Crystal, Symmetry, Case, Theory, Remark, Result, experiment
BiSbTe3, P2/m, at 1.5 GPa, SCAN+rVV10, -, theoretical energy band gap 0.00 eV, -
Lu2Zr2Se7, Fd-3m, -, LDA, -, theoretical energy band gap 0.00 eV, -
Sc2PtCuAl4, Amm2, -, r²SCAN, -, density of electronic states g(E) within roughly 0.2 eV on either side of the Fermi level 0.273 states/eV per atom, -
Y2ZrAs3, I4/mmm, -, PET-OMAD-S (machine-learned potential), -, Voigt–Reuss–Hill shear modulus 53.81 GPa; E_Hill 135.4 GPa; elastic constant C11 158.0 GPa; elastic constant C12 98.04 GPa; elastic constant C13 22.71 GPa; elastic constant C33 236.8 GPa, -
InS, Pnnm, -3% biaxial strain in the (010) plane, GGA-PBEsol, doubtful: it relaxed to a cell whose proportions differ from the given one's by over 8%, cell volume per atom 22.1 Å³/atom, unstrained InS (Pnnm): volume 23.29 Å³/atom (diffraction)
MgTe, R-3m, "(0001) biaxial strain, ε = +1%", r2SCAN+D3(BJ), -, theoretical min. direct gap 2.681 eV, unstrained MgTe (F-43m): band gap 3.6 eV
ScHfMo4, F-43m, at 5 GPa, optB88-vdW, -, cell volume per atom 17.7 Å³/atom, -
Pt3TeSe5, R3, -, r2SCAN+D3(BJ), -, cell volume per atom 21.6 Å³/atom, -
MgCdSi2As4, I-4, +1.2% uniaxial strain along [110], r²SCAN, -, lowest Γ-point phonon frequency excluding acoustic modes (imaginary reported as negative) 65.42 cm⁻¹; ⟨ε∞⟩ 9.971; directionally averaged long-wavelength refractive index 3.158, -
Au2ZnGeTe4, I-4, on the lattice of Ag2ZnGeTe4, GGA-PBEsol, without LO-TO splitting, highest optical phonon frequency at Γ 201 cm⁻¹, -
CaPtAs2O8, C2/m, "under biaxial strain of +2% in the (001) plane, other dimensions fixed", r2SCAN+SOC, -, strain-induced change in total energy 6.045 meV atom⁻¹; mean in-plane normal stress in the tension-positive convention 3.617 GPa, -
K2MgI4, I4/mmm, -, PET-MAD-S 1.6 (machine-learned potential), -, incompressibility 14 GPa, -
Li5PS, P4/mmm, -, AFQMC, -, cohesive energy 3.181 eV per atom, -
Cd4Zn3S5Te2, R3m, -, GGA-PBEsol, without LO-TO splitting, highest optical phonon frequency at Γ 319 cm⁻¹, -
In3Ga5P2As6, R3m, external pressure of 1 GPa, GGA-PBEsol, -, lowest Γ-point phonon frequency excluding acoustic modes (imaginary reported as negative) 25.58 cm⁻¹, -
MnCo5Ni2, I4/mmm, -, PBEsol+SOC, -, theoretical energy band gap 0.00 eV, -
Zr6AgP2, P-62m, -, PET-OMat-S (machine-learned potential), -, incompressibility 123 GPa, -
Ag2GaBSe3S, P1, -, LDA, -, directionally averaged hole effective mass (harmonic mean) 0.683 m₀; Ag2GaBS4–Ag2GaBSe4 mixing energy (I-4 endmembers as reference) -0.405 meV atom⁻¹, -
RbLiMg3O4, Cm, -, HISS, -, cell volume per atom 12.5 Å³/atom, -
In2PbCl6, R3, -, DD-r2SCANH+SOC, -, theoretical energy band gap 4.38 eV, -
Ba2AlNbO6, Fm-3m, -, LDA, -, ⟨ε∞⟩ 4.980; directionally averaged long-wavelength refractive index 2.232; optical birefringence (extraordinary minus ordinary) 0.000, -
MAX-phase Ti2GeC, -, -, LDA, -, density of electronic states g(E) within roughly 0.2 eV on either side of the Fermi level 0.406 states/eV per atom, -
PdSi, P4/nmm, -, r²SCAN, -, cell volume per atom 14.2 Å³/atom, PdSi (Pnma): volume 14.65 Å³/atom (diffraction)
Ti3MoAl2, P4/mmm, same cell size and shape as Ti3MoGa2, GGA-PBEsol, doubtful, c-axis resistivity–mean free path product 28.08 10⁻¹⁶ Ω m², -
K2PoI6, I4/m, -, MVS, -, CBM effective mass 0.61 m₀, -
InGe2NbO8, I-4m2, -, WC, -, theoretical min. direct gap 3.182 eV, -
MgLa2SnO6, R-3, +2.4% uniaxial strain along [0001], r²SCAN, -, mean transverse strain ε_trans -0.473 %, -
CuSc2O, R3m, -, HSE, -, ΔEf -1.43 eV per atom, -
InAl3P3As, Amm2, -, GGA-PBEsol, -, theoretical min. direct gap 1.034 eV, -
TiPtS2Se2, P-3m1, external pressure of 6 GPa, rVV10, -, cell volume per atom 18.9 Å³/atom, -
RuSeF, P3m1, -, rVV10, -, incompressibility 52 GPa, -
Cu7Si, Fm-3m, "+1% strain along [110], no Poisson relaxation", PBEsol+D3(BJ), -, density of electronic states g(E) within roughly 0.2 eV on either side of the Fermi level 0.275 states/eV per atom, -